According to PET-OMat-S (machine-learned potential), MgLaAu2Zn2 [P-3m1] (remark: without LO-TO splitting) has a highest-frequency Γ mode without LO–TO splitting of 201 cm-1. According to PBEsol, SrAuSb [P-6m2] (remark: without LO-TO splitting) has a highest-frequency Γ mode without LO–TO splitting of 163 cm-1. According to PBEsol, W2Co [No. 140] (remark: without LO-TO splitting) has a highest-frequency Γ mode without LO–TO splitting of 358 cm-1. At the PBEsol level, Rb2NaCaF6 [No. 225] (pressurized to 12 GPa) (remark: without LO-TO splitting) shows a highest-frequency Γ mode without LO–TO splitting of 562 cm-1. At the PET-MAD-S 1.6 (machine-learned potential) level, Nb2CSi [No. 25] (remark: without LO-TO splitting) shows a highest-frequency Γ mode without LO–TO splitting of 565 cm-1. According to r2SCAN, K2LiScI2Br4 [No. 87] (-0.75% isotropic strain within the (110) plane) (remark: without LO-TO splitting) has a highest-frequency Γ mode without LO–TO splitting of 260 cm-1. At the PBEsol level, ZrRhNiCu [No. 47] (+3% uniaxial strain parallel to [001]) (remark: without LO-TO splitting) shows a highest-frequency Γ mode without LO–TO splitting of 231 cm-1. At the HSE06 level, Sn4AsI5 [No. 12] (remark: without LO-TO splitting) shows a highest-frequency Γ mode without LO–TO splitting of 151 cm-1. According to HSE06, monoclinic Y2O3 (+2.25% axial strain along [100] at fixed cross-section) (remark: without LO-TO splitting) has a highest-frequency Γ mode without LO–TO splitting of 603 cm-1. When unstrained Y2O3 (Ia-3) is measured, the highest zone-centre phonon is 592 cm⁻¹ (powder, Raman). At the r²SCAN+rVV10 level, Sr2TeI2 [R-3m] (remark: without LO-TO splitting) shows a highest-frequency Γ mode without LO–TO splitting of 154 cm-1. At the HSE06 level, CaCo2SiSb [No. 107] (+2.4% isotropic strain within the (001) plane) (remark: without LO-TO splitting) shows a highest-frequency Γ mode without LO–TO splitting of 359 cm-1. According to r2SCAN, MoRh2Al3 [No. 123] (remark: without LO-TO splitting) has a highest-frequency Γ mode without LO–TO splitting of 406 cm-1. According to r2SCAN, MgCdZn2Te4 [No. 38] (remark: without LO-TO splitting) has a highest-frequency Γ mode without LO–TO splitting of 263 cm-1. At the r2SCAN level, Lu2C3N6 [No. 167] (+1.6% uniaxial strain parallel to [1-100]) (remark: without LO-TO splitting) shows a highest-frequency Γ mode without LO–TO splitting of 2272 cm-1. Measurements on unstrained Lu2C3N6 (R-3c) find a highest zone-centre phonon of 2080 cm⁻¹ (infrared). At the PBEsol level, Sr2TiAlO6 [No. 225] (remark: without LO-TO splitting) shows a highest-frequency Γ mode without LO–TO splitting of 774 cm-1. According to PET-MAD-S 1.6 (machine-learned potential), Heusler TaNi2Al (remark: without LO-TO splitting) has a highest-frequency Γ mode without LO–TO splitting of 290 cm-1. According to PET-MAD-S 1.6 (machine-learned potential), CuAgCl2 [No. 115] (remark: without LO-TO splitting) has a highest-frequency Γ mode without LO–TO splitting of 238 cm-1. According to PET-OMat-S+D3(BJ) (machine-learned potential), SiF4 [No. 217] (pressurized to 6 GPa) (remark: without LO-TO splitting) has a highest-frequency Γ mode without LO–TO splitting of 950 cm-1. According to vdW-DF-cx, solid hydrogen peroxide (HO) (pressurized to 6 GPa) (remark: without LO-TO splitting) has a highest-frequency Γ mode without LO–TO splitting of 2689 cm-1. At the LDA level, InGaS2 [No. 11] (+0.8% isotropic strain within the (010) plane) (remark: without LO-TO splitting) shows a highest-frequency Γ mode without LO–TO splitting of 423 cm-1. According to r2SCAN, LaTi2PdIr [No. 107] (remark: without LO-TO splitting) has a highest-frequency Γ mode without LO–TO splitting of 273 cm-1. At the PBEsol level, Ta2WAl3 [No. 166] (remark: without LO-TO splitting) shows a highest-frequency Γ mode without LO–TO splitting of 568 cm-1. At the PET-OMAD-S (machine-learned potential) level, quartz-type GeO2 (+3% biaxial strain in (0001), no Poisson relaxation) (remark: without LO-TO splitting) shows a highest-frequency Γ mode without LO–TO splitting of 904 cm-1. In experiments on unstrained GeO2 (P3121), the highest zone-centre phonon is 960 cm⁻¹ (Raman). At the PBEsol level, Ag5Y [No. 123] (remark: without LO-TO splitting) shows a highest-frequency Γ mode without LO–TO splitting of 158 cm-1.